Computed values

DFT-PBE gives Mg3Al (space group Pm-3m) an atomic volume of 21.2 Å³/atom.

SevenNet-l3i5 (machine-learned potential) gives GeSnSi4N8 (space group #1) (uniaxially strained by -2.4% along [100]) an atomic volume of 10.9 Å³/atom.

optB88-vdW predicts that Rb2TaNbO6 (space group #123) has an atomic volume of 13.4 Å³/atom.

DFT-PBEsol gives ordered AlAs0.75Sb0.25 (space group #8) (+4.5% equibiaxial strain in (010)) an atomic volume of 26.0 Å³/atom.

PET-OMAD-S (machine-learned potential) gives L12 Au3Cu (uniaxially strained by -1% along [001]) an atomic volume of 15.6 Å³/atom. As measured, unstrained Au3Cu (Pm-3m) has a volume of 17.07 Å³/atom (diffraction).

DFT-r2SCAN predicts that příbramite (CuSbSe2) (space group #62) (+1.5% equibiaxial strain in (001)) has an atomic volume of 24.4 Å³/atom.

DFT (LDA) gives YCuTe2 (space group #156) (+1.2% equibiaxial strain in (10-10)) an atomic volume of 26.9 Å³/atom.

SevenNet-l3i5 (machine-learned potential) predicts that InGaNAs (space group #160) has an atomic volume of 19.6 Å³/atom.

r²SCAN+rVV10 predicts that ZrPtSe4 (space group P2/m) has an atomic volume of 23.5 Å³/atom.

DFT-PBEsol gives ordered W3Ga0.5Al0.5 (space group #200) an atomic volume of 15.2 Å³/atom.

DFT-r2SCAN gives NbMoRh6 (space group P-6m2) an atomic volume of 14.3 Å³/atom.

DFT (LDA) gives Ga3Al3N2P4 (space group #8) an atomic volume of 16.6 Å³/atom.

PET-MAD-S 1.6 (machine-learned potential) predicts that Rb4SnS4 (space group #215) has an atomic volume of 34.1 Å³/atom. In experiments on Rb4SnS4 (P-43n), the volume is 33.81 Å³/atom (294 K, diffraction).

DFT-PBEsol predicts that CuZnS2 (space group Pmc21) has an atomic volume of 18.1 Å³/atom.

DFT-PBEsol predicts that TiVC2 (space group #123) has an atomic volume of 9.3 Å³/atom.

MACE-MPA-0 (machine-learned potential) predicts that LaFeSc2O6 (space group #121) (remark: not the ground state) has an atomic volume of 12.4 Å³/atom.

DFT-PBEsol predicts that In2GaBi3 (space group #44) has an atomic volume of 35.8 Å³/atom.

SevenNet-l3i5 (machine-learned potential) predicts that PrAu2Al2 (space group #129) (-0.75% equibiaxial strain in (110)) has an atomic volume of 20.7 Å³/atom.

rev-vdW-DF2 predicts that WTiS2Se2 (space group #156) has an atomic volume of 19.8 Å³/atom.

DFT-r2SCAN gives beta-CoAl an atomic volume of 11.2 Å³/atom.

DFT-PBEsol predicts that GaVO4 (space group #65) (under 15 GPa) has an atomic volume of 9.2 Å³/atom.

DFT (LDA) gives BaSrTi2O6 (space group #25) an atomic volume of 11.9 Å³/atom.

DFT-PBE predicts that Co3Pd2Ni2 (space group #160) (+1.6% equibiaxial strain in (0001)) has an atomic volume of 12.6 Å³/atom.

MACE-MPA-0 (machine-learned potential) predicts that K2NiF4-type La2CoO4 (+1% equibiaxial strain in (110)) has an atomic volume of 13.9 Å³/atom. When unstrained La2CoO4 (Cmce) is measured, the volume is 13.50 Å³/atom (diffraction).

DFT-PBEsol predicts that ZrO2 (space group #137) has an atomic volume of 11.1 Å³/atom. Experimentally, it has a volume of 11.16 Å³/atom (diffraction).

MACE-MPA-0 (machine-learned potential) gives MnFePtPd9 (space group #156) an atomic volume of 15.2 Å³/atom.

DFT (LDA) predicts that MoWP2Cl2 (space group P-6m2) has an atomic volume of 16.5 Å³/atom.

DFT-PBE predicts that BaCu2Se2 (space group #139) has an atomic volume of 21.8 Å³/atom. Measurements on it find a volume of 21.52 Å³/atom (diffraction).

DFT (LDA) gives ZrTi3Si2Ge2 (space group #25) (under 8 GPa) an atomic volume of 14.5 Å³/atom.

r²SCAN+D4 gives LiBaLaTeO6 (space group #216) an atomic volume of 12.7 Å³/atom.

DFT-PBE predicts that CdHfO3 (space group Cm) has an atomic volume of 12.9 Å³/atom.

DFT-PBE predicts that EuPdAgAs2 (space group #129) has an atomic volume of 20.9 Å³/atom.